Compound	Space group	System	Functional	Mean atomic volume [Å³ per atom]	observed
Zr4Cr3N7	C2/m	-	MACE-MPA-0 (machine-learned potential)	11	-
YH3	Fm-3m	-1.2% biaxial strain in the (001) plane	AM05	8	unstrained YH3 (P-3c1): volume 9.57 Å³/atom (diffraction)
PbZnTe₂	P6̄m2	-	PBE+D3(BJ)	36	-
CoAg	Pm-3m	-	EAM (force field)	14	-
SnWO5	Pm	-	DFT-LDA	13	-
hexagonal PtSn	-	-	MACE-MPA-0 (machine-learned potential)	21	volume 19.91 Å³/atom (diffraction)
L12 Fe₃Pt	-	biaxial ε_∥ = +2%, (001) plane	EAM (force field)	12	unstrained Fe3Pt (Pm-3m): volume 14.49 Å³/atom (diffraction)
ordered WS₁.₅Se₀.₅	P3m1	[112̄0] axis strained uniaxially by +2%	PBE+D3(BJ)	18	-
GaAlP2	P3m1	at 2 GPa	GFN1-xTB (tight binding)	21	-
Ti₅C₂N₃	R3̄m	-	GFN1-xTB (tight binding)	9	-
TaW₂MoTe₈	Pmm2	-	r2SCAN+rVV10	26	-
Ge2Bi2Se5	P-3m1	-	r2SCAN+rVV10	26	-
CuAu-ordered GaP₀.₅As₀.₅	-	-	RPBE	23	-
Mg₂GeSiO₆	R3	-	r²SCAN	9	-
PtNiCu₂	C2/m	at p = 3 GPa	PET-OMat-S (machine-learned potential)	12	-
BaPbSn2O6	P4/mmm	-	r²SCAN	14	-
ordered Si₂.₂₅Ge₀.₇₅N₄	P1	biaxial ε_∥ = -1.5%, (100) plane	GGA-PBE	11	-
ordered Hf₀.₅Zr₀.₅O₂	P4̄m2	biaxial ε_∥ = +3%, (100) plane	MACE-MPA-0 (machine-learned potential)	12	-
Pb₂HfTiO₆	Amm2	-	MACE-MPA-0 (machine-learned potential)	14	-
MoSeTe	P6̄m2	biaxial ε_∥ = +0.75%, (0001) plane	DFT-LDA	22	-
AgP₂	P2₁/c	biaxial ε_∥ = -2%, (001) plane	PET-MAD-S 1.6 (machine-learned potential)	19	unstrained AgP2 (P21/c): volume 18.76 Å³/atom (diffraction)
TiTaC₂	P4/mmm	-	WC	11	-
CdSn₂ZnO₄	I4mm	-	PBE+D3(BJ)	17	-
Bi2Te3-type In₂Te₃	-	-	vdW-DF-C09	31	In2Te3 (F-43m): volume 35.18 Å³/atom (diffraction)
ordered Ge₀.₅Si₀.₅O₂	Cmmm	biaxial ε_∥ = +1.5%, (001) plane	PET-OMat-S (machine-learned potential)	9	-
SnPt2S6	P-31m	+2% biaxial strain in the (0001) plane	SevenNet-l3i5+D3(BJ) (machine-learned potential)	20	-
Hg₂GeSe₄	I4̄	biaxial ε_∥ = +1%, (100) plane	r²SCAN	27	unstrained Hg2GeSe4 (I-4): volume 25.87 Å³/atom (150 K, diffraction)
Ag₃MnFe₂O₆	P3̄m1	-	PBE+U	13	-
HfTiO4	P-421m	+1.2% biaxial strain in the (001) plane	GGA-PBEsol	12	-
CdSiP₂ chalcopyrite	-	-	r²SCAN	21	-
simple cubic Bi	Pm3̄m	at p = 1 GPa	PBE+SOC	35	Bi (R-3m) at ambient pressure: volume 35.38 Å³/atom (diffraction)
AgCrHfS₄	P2/m	[100] axis strained uniaxially by -0.8%	GGA-PBEsol	19	-